Simulation summary

## Ir2C (Pnnm)
HSE results
volume: 11.8 Å³ per atom

## ordered Sn0.9Si0.1 (R3m), (0001) in-plane biaxial strain of +3%
GFN1-xTB (tight binding) results
volume: 34.1 Å³ per atom

## ZnAlAsS (R3m), (10-10) in-plane biaxial strain of +1%
r²SCAN results
volume: 21.6 Å³ per atom

## copper aluminum disulfide (P6_3/mmc)
DFT-LDA results
volume: 17.8 Å³ per atom
experiment: CuAlS2 (I-42d): volume = 18.38 Å³/atom (diffraction)

## dihafnium silicide (I4/mcm), (001) in-plane biaxial strain of +1.2%
PET-OMAD-S (machine-learned potential) results
volume: 18.5 Å³ per atom

## MgAg2GeSe4 (I-4), uniaxial strain ∥ [100]: -0.8%
DFT-LDA results
volume: 24.6 Å³ per atom

## Y2ZrN3 (P-3m1), 16 GPa
PET-OMAD-S (machine-learned potential) results
volume: 12.3 Å³ per atom

## RbKSb2S4 (C2), (001) in-plane biaxial strain of -0.8%
HSE results
volume: 31.8 Å³ per atom

## KLiTl2O2 (Cm)
GGA-PBEsol results
volume: 21.0 Å³ per atom

## Sc6As2PSe3 (C2/m)
HSE results
volume: 19.9 Å³ per atom

## CsRb3Sr2Ca2As4 (Fmm2)
GGA-PBEsol results
volume: 36.6 Å³ per atom

## AgCu2I4 (P-42m)
GGA-PBEsol results
volume: 30.7 Å³ per atom

## AlLa (Pm-3m)
PET-OMAD-S (machine-learned potential) results
volume: 26.0 Å³ per atom

## VNi5 (Cmmm)
GGA-PBEsol results
volume: 10.6 Å³ per atom

## chalcopyrite silver indium selenide (I-42d), (110) in-plane biaxial strain of +1.5%
r²SCANh results
volume: 28.4 Å³ per atom
experiment: unstrained AgInSe2 (I-42d): volume = 27.00 Å³/atom (diffraction)

## inverse Heusler Mn2RuSn (F-43m)
r²SCAN+rVV10 results
volume: 15.5 Å³ per atom

## polar orthorhombic zirconia
PET-OMat-S (machine-learned potential) results
volume: 11.6 Å³ per atom
experiment: volume = 11.28 Å³/atom (diffraction)

## Heusler TiFe2Sn
DFT-LDA results
volume: 12.9 Å³ per atom
experiment: volume = 14.01 Å³/atom (diffraction)

## SrMo2Ge2C (P4/mmm)
GGA-PBEsol results
volume: 16.8 Å³ per atom

## B5P3AsSb (R3m)
GGA-PBEsol results
volume: 13.1 Å³ per atom

## K2CdF6 (Fm-3m)
PET-MAD-S 1.6 (machine-learned potential) results
volume: 15.8 Å³ per atom

## WRu2In (P4/mmm)
vdW-DF3-opt1 results
volume: 15.6 Å³ per atom

## GaAl3P3As (P3m1)
r²SCAN results
volume: 21.1 Å³ per atom

## BaGaSiF (P4/nmm)
GGA-PBEsol results
volume: 21.0 Å³ per atom